r²SCAN+rVV10 predicts that PdCuZn (space group I4mm, #107) has a density of states N(E) averaged over approximately E_F ± 0.2 eV of 0.323 states/eV per atom and an average band velocity magnitude at E_F of 7.682 10⁵ m/s. DFT-LDA gives HfRhNiCu (space group Pmmm, #47) a cell volume per atom of 13.2 Å3/atom. r2SCAN meta-GGA gives AgZn2AlSeS3 (space group Cm, #8) a mean interatomic distance between selenium and its 4 nearest neighbouring atoms of 2.481 Å and a mean interatomic distance between sulfur and its 4 nearest neighbouring atoms of 2.374 Å. DFT-LDA predicts that LiTcCl6 (space group C2/m) (remark: doubtful: it includes the strain energy of another functional's geometry) has an E_f of -1.03 eV/atom. HSE06 hybrid DFT gives ordered Ba0.5Sr0.5Te (space group R3m, #160) a computed E_g (direct) of 2.968 eV and a hole eff. mass (directional harmonic avg.) of 0.386 m0. PET-MAD-S 1.6 (machine-learned potential) gives Ga7P2As2Sb3 (space group I-4m2, #119) a cell volume per atom of 24.5 Å3/atom. HSE06 hybrid DFT predicts that Co2AlGe (space group P4/mmm, #123) (on the lattice of Co2AlSi) (remark: without LO-TO splitting) has an ω_max(Γ) of 390 1/cm. MS2 gives Ni2Al3In (space group Pn-3m) (remark: doubtful: it includes the strain energy of another functional's geometry) a mixing enthalpy with respect to Fm-3m NiIn2 and Fm-3m NiAl2 of 55.72 meV/atom. DFT (PBEsol) gives CaLaPTe (space group R3m, #160) (on the lattice of CaLaAsTe) a computed E_g (direct) of 1.353 eV. HSEsol predicts that ordered La3SbSe1.5S0.5 (space group C2, #5) has a computed band gap of 0.00 eV. rigid-ion Morse (force field) predicts that ordered Sn0.5Ge0.5O2 (space group I-4m2, #119) (+1% biaxial strain in the (001) plane) has a cell volume per atom of 11.8 Å3/atom. DFT (PBEsol) gives Ta3Mo2 (space group R-3m, #166) a c-axis resistivity scaling figure of merit (ρ_0λ) of 10.60 10⁻¹⁶ Ω m², a ν_H of 0.335, an aggregate compressional wave velocity V_P of 4.910 km s⁻¹, a v_t (polycrystal) of 2.449 km s⁻¹ and a Θ_D (elastic) of 320.7 K. AM05 gives Sr2BaAl (space group P4mm, #99) an E_f of -0.07 eV/atom. WC predicts that WRuCoPt (space group Pmmm) has a computed band gap of 0.00 eV. r2SCAN meta-GGA gives β′-MgAg a density of states N(E) averaged over approximately E_F ± 0.4 eV of 0.280 states/eV per atom. DFT-LDA predicts that ordered Be2Si0.5Ge0.5 (space group R-3m, #166) has a density of states N(E) averaged over approximately E_F ± 0.2 eV of 0.121 states/eV per atom. DFT (PBEsol) predicts that La4Au2Zn3Ag3 (space group Fmm2, #42) has a frequency of the lowest Γ-point optical mode (negative values denote imaginary frequencies) of -30.36 1/cm. optPBE-vdW predicts that ScAgGa (space group Amm2) has a density of states N(E) averaged over approximately E_F ± 0.4 eV of 0.683 states/eV per atom. r2SCAN meta-GGA gives K2NaIrH6 (space group Fm-3m, #225) (+1.6% biaxial strain in the (110) plane) a computed band gap of 2.86 eV. LDA+U predicts that Ruddlesden-Popper Sr2TiO4 (space group I4/mmm, #139) has an average electronic part of the relative permittivity of 4.832, a mean long-wavelength refractive index of 2.198 and a birefringence Δn (n_e − n_o) of -0.039. As measured, it has an electronic permittivity of 4.5 (powder, infrared reflectivity fit). rVV10 predicts that GaAg3 (space group Pm-3m) has an E_f of 0.01 eV/atom. r2SCAN meta-GGA gives TaVIr2O8 (space group Immm, #71) (-1% biaxial strain in the (001) plane) an a-axis length of 6.123 Å, a b lattice parameter of 6.381 Å, a lattice parameter c of 6.528 Å, a density of 9.691 g/cm^3, a mean distance to the closest neighbouring atom of 1.955 Å and a distance from iridium to the closest atom in its first coordination shell of 1.975 Å. PET-OMAD-S (machine-learned potential) gives ScGe2 (space group Cmcm) an E_f of -0.66 eV/atom. PET-OMat-S (machine-learned potential) predicts that MgRh2In (space group P4/mmm, #123) (remark: without LO-TO splitting) has an ω_max(Γ) of 277 1/cm.